GeZr4O10 in I4/mmm, at 4 GPa
functional: rigid-ion Morse (force field)
cell volume per atom: 10.5 A^3/atom

rock-salt GaN in Fm-3m, -4.5% biaxial (001) strain at constant perpendicular cell length
functional: DFT (LDA)
remark: without LO-TO splitting
maximum zone-center phonon frequency (no LO-TO splitting): 440 1/cm
lab value: unstrained GaN (F-43m): highest zone-centre phonon 552 cm⁻¹

ZrNb5N6 in R32, (10-10) in-plane biaxial strain of +3%
functional: DFT-r2SCAN
remark: doubtful: the average over energy may be far from the value at the Fermi level itself, and can even change the other way
N(E) within ~0.4 eV of EF: 0.277 states/eV per atom

Zn2GaSi in Fm-3m, at 12 GPa
functional: DFT-r2SCAN
remark: doubtful: the k-mesh, or the interpolation on it, may be too coarse
N(E) within ~0.2 eV of EF: 0.402 states/eV per atom
⟨vF⟩: 11.89 10⁵ m/s